First-principles data

Calculations on CsSbO2 (C2/c) with GGA-PBEsol yield a bulk modulus B0 of 24 GPa.
Calculations on Al4Ru (P-6m2) (at the lattice parameters of AgAl4) with r²SCAN yield an avg. NN distance rNN of 2.714 Å and an average distance from the Ru site to its 12 nearest neighbors of 2.720 Å.
With DFT-LDA, we obtain for Sc4CS3 (I4/mmm) a near-Fermi-level density of states (DOS, window half-width ≈ 0.2 eV) of 0.376 states/eV per atom.
With QSGW, we obtain for ZnSnF6 (P312) a calculated band gap of 10.01 eV.
Calculations on 1T-niobium(IV) selenide (P-3m1) (+0.75% axial strain in the [1-100] direction) with rVV10 yield a near-Fermi-level density of states (DOS, window half-width ≈ 0.2 eV) of 0.657 states/eV per atom, a Fermi velocity averaged over the Fermi surface of 4.205 10⁵ m/s, a strain-induced change in total energy of 0.398 meV atom⁻¹ and a σ (uniaxial, tension positive) of 0.732 GPa.
Calculations on γ-CuTi (P4/nmm) (+2.4% (100) biaxial strain) with GGA-PBEsol (remark: without LO-TO splitting) yield a top zone-centre optical mode of 298 cm-1.
With HSE, we obtain for wurtzite CdTe (P63mc) (+1% uniaxial strain along [0001]) an average volume per atom of 35.5 Å3/atom. As measured, unstrained CdTe (F-43m) has a volume of 34.01 Å³/atom (diffraction).
Calculations on PbTaP (P4/nmm) with r²SCAN yield a near-Fermi-level density of states (DOS, window half-width ≈ 0.2 eV) of 0.408 states/eV per atom.
With r²SCAN, we obtain for Bi3AuFe (P2_1/m) a magnetization M of 0.47 μB/atom.
Calculations on aluminium diboride (AlB2) (P6/mmm) with GGA-PBEsol yield a near-Fermi-level density of states (DOS, window half-width ≈ 0.4 eV) of 0.124 states/eV per atom, an arithmetic mean of the Voigt and Reuss shear moduli of 123.7 GPa, a polycrystalline Young's modulus (Hill) of 304.5 GPa, an elastic modulus C11 of 563.1 GPa, an elastic modulus C12 of 97.83 GPa and an elastic modulus C13 of 6.70 GPa. Experimentally, it has a Young's modulus of 412 GPa.
Calculations on Ba2Cu3AgO4 (C2/m) (at 4.5 GPa) with HSE yield a calculated direct band gap of 2.942 eV.
Calculations on K4RbCsTe2H2 (I4/mmm) (-4.5% axial strain in the [110] direction) with AM05 yield an average volume per atom of 32.3 Å3/atom.
Calculations on Rb2SeF4Br2 (I4/mmm) with GGA-PBEsol yield an elastic modulus C33 of 22.52 GPa, an elastic modulus C44 of 3.03 GPa, a Voigt-Reuss-Hill Poisson ratio ν_VRH of 0.366, a polycrystalline longitudinal elastic wave velocity vl of 2.450 km s⁻¹, a shear sound speed (polycrystalline) of 1.125 km s⁻¹ and a ΘD (elastic) of 127.9 K.
Calculations on PtCo3Mg4Sb4 (P-43m) with r²SCAN yield a ΔEf of -0.28 eV/atom.
With GW (G0W0 from r²SCAN), we obtain for Si7Ge9 (P3m1) (+0.8% axial strain in the [0001] direction) a calculated direct band gap of 1.099 eV.
With PET-MAD-S 1.6 (machine-learned potential), we obtain for B2PSb (P-4m2) (+1.12% [110]/[001] shear strain) a strain-induced change in total energy of 0.811 meV atom⁻¹ and a shear component of the stress tensor of 1.529 GPa.